Simulation summary

At the r2SCAN+SOC level, tetragonal WV₂Ge₂ (space group #127) shows a mean density of states in a window of roughly ±0.2 eV centred on EF of 0.781 states/eV per atom.
According to DFT-PBEsol, Zr2CoNiBi2 (space group P-4m2) has a mean density of states in a window of roughly ±0.2 eV centred on EF of 0.484 states/eV per atom, an arithmetic mean of the Voigt and Reuss shear moduli of 61.71 GPa, a Hill Young's modulus EH of 159.2 GPa, a C11 of 203.3 GPa, a C12 of 104.0 GPa and a C13 of 71.72 GPa.
According to PBEsol+SOC, DyCu2Si2 (space group I4/mmm) (+2% uniaxial strain along [001]) (remark: doubtful: the cells may be in different spin or electronic states, so their differences needn't come from the stated change) has a mean density of states in a window of roughly ±0.2 eV centred on EF of 1.532 states/eV per atom, a maximum local spin moment of 4.569 Bohr magnetons and a maximum magnitude of the site-projected orbital moment of 3.015 Bohr magnetons. In the lab, unstrained DyCu2Si2 (I4/mmm) shows an ordered moment of 8.2 μB (for Dy, neutron powder diffraction).
At the DFT-PBEsol level, orthorhombic AgTeS₂ (space group #31) (remark: doubtful: the average over energy may be far from the value at the Fermi level itself, and can even change the other way) shows a mean density of states in a window of roughly ±0.2 eV centred on EF of 0.241 states/eV per atom.
According to DFT-PBEsol, Nb2Ru3 (space group I4/mmm) has a mean density of states in a window of roughly ±0.2 eV centred on EF of 0.730 states/eV per atom.
At the DFT-HSE06 level, cubic In₄Pt₃Pd (space group #229) (+1.5% uniaxial strain along [110], other dimensions held) shows a mean density of states in a window of roughly ±0.2 eV centred on EF of 0.294 states/eV per atom, a ΔE vs. the undeformed cell of 2.576 meV per atom and a uniaxial stress (tension positive) of 2.986 GPa.
At the BEEF-vdW level, tetragonal Fe₂Sr₂OSe₂F₂ (space group #139) (no spin) shows a mean density of states in a window of roughly ±0.2 eV centred on EF of 1.151 states/eV per atom.
According to DFT-HSE06, monoclinic AlCo₃WMo₂Ge₂ (space group #6) has a mean density of states in a window of roughly ±0.2 eV centred on EF of 0.520 states/eV per atom.